Computed values

At the r2SCAN+SOC level, a phosphorus-on-tellurium substitution (site 3 of 3) in MoZrSeTe₃ (P3m1, No. 156) (1 out of 12) shows a near-Fermi-level density of states (DOS, window half-width ≈ 0.4 eV) of 0.305 states/eV per atom.
According to hybrid DFT (HSE06), the (010) facet of SnKH (P2₁/m, No. 11) (11.4 Å thin film) has a calculated smallest direct gap of 0.776 eV.
According to DFT (PBEsol), the (010) facet of Ir₂TbB₂ (Fddd, No. 70) (9.2 Å thin film) has a WF of 4.6 eV.
At the MS2 level, CdMg2HgS3Se (Amm2) shows a hole eff. mass (directional harmonic avg.) of 0.464 m_e and a ΔE_mix vs. Amm2 CdHg₃S₃Se and Amm2 CdMg₃S₃Se of 6.988 meV atom⁻¹.
According to DFT (PBEsol), a neutral interstitial hydrogen atom in ZnCdSc₄O₈ (F4̄3m, No. 216) (28-atom supercell, referenced to the pure elements) has a formation energy of 1.8 eV.
According to DFT (PBEsol), a (110) surface slab of SnPd₂Y (ca. 7 Å thick) has a near-Fermi-level density of states (DOS, window half-width ≈ 0.2 eV) of 0.398 states/eV per atom.
At the TPSS level, MnYbSb₂ (P4/nmm, No. 129) (remark: 4f moments left out) shows a largest single-site spin moment (m_max) of 3.585 μB. Experiment gives MnYbSb2 (orthorhombic Pnma) an ordered moment of 3.17 μB (single crystal, for Mn, single-crystal neutron diffraction).
At the DFT (r2SCAN) level, the (001) facet of CoHf₂N₂ (I4/mmm, No. 139) (5.8 Å thin film) shows a calculated band gap of 0.0 eV.
At the TM level, SnZnCa (F4̄3m, No. 216) shows a near-Fermi-level density of states (DOS, window half-width ≈ 0.2 eV) of 0.141 states/eV per atom.
At the HSE12s+SOC level, the (100) surface of Al5AsSb4 (Imm2) (4.3 Å film) shows a VBM depth below vacuum of 5.7 eV.
At the DFT (r2SCAN) level, the (001) facet of Ni₄PdS₈ (F4̄3m, No. 216) (14.2 Å thin film) shows a surface energy per unit area of 0.4 J/m².
According to BLYP, the (110) facet of Al₄NiIr₂Ru (P4mm, No. 99) (8.4 Å thin film) has a near-Fermi-level density of states (DOS, window half-width ≈ 0.2 eV) of 0.468 states/eV per atom.
According to hybrid DFT (HSE06), the (101̄1) facet of Au₂Pd (R3̄m, No. 166) (6.1 Å thin film) has a near-Fermi-level density of states (DOS, window half-width ≈ 0.2 eV) of 0.364 states/eV per atom.
According to DFT-LDA, NiSnSb (R-3m) has a near-Fermi-level density of states (DOS, window half-width ≈ 0.4 eV) of 0.508 states/eV per atom.
According to DFT (r2SCAN), the (100) surface of La2YNi2B2N3 (I4/mmm) (7.3 Å film) has a near-Fermi-level density of states (DOS, window half-width ≈ 0.2 eV) of 0.452 states/eV per atom.
According to hybrid DFT (HSE06), the (112̄0) facet of Cu₂RhBa (R3m, No. 160) (6.4 Å thin film) has a WF of 2.9 eV.
According to r2SCAN+D3(BJ)-ATM, the (100) facet of SrSeO₄ (Cmcm, No. 63) (11.2 Å thin film) has a VBM depth below vacuum of 7.8 eV.
According to r2SCAN+D3(BJ), the (010) facet of Au₅Hf (Cmmm, No. 65) (12.0 Å thin film) has a surface energy per unit area of 1.4 J/m².
At the BEEF-vdW level, the (100) surface of WCoPt2 (I4/mmm) (7.5 Å film) (remark: doubtful: it includes the strain energy of another functional's geometry) shows a surface energy per unit area of 2.4 J/m².
According to GAM, the (100) facet of ZnPtSr (P4/nmm, No. 129) (10.8 Å thin film) (remark: doubtful: it includes the strain energy of another functional's geometry) has a surface energy per unit area of 0.6 J/m².
At the hybrid DFT (HSE06) level, NbIr4Al5 (P4/mmm) (remark: doubtful: it includes the strain energy of another functional's geometry) shows a heat of formation of -1.0 eV per atom.
According to MACE-MPA-0 (machine-learned potential), Rh₂OsFeLa₄Si₈ (Cm, No. 8) has a polycrystalline shear wave velocity of 3.188 km s⁻¹ and a θ_D^el of 395.0 K.
At the r2SCAN+SOC level, the (110) facet of Pt₂TaMg (P4/mmm, No. 123) (6.1 Å thin film) shows a WF of 4.4 eV.
At the hybrid DFT (HSE06) level, Pd₅YMgAsP (P4mm, No. 99) shows a calculated band gap of 0.0 eV.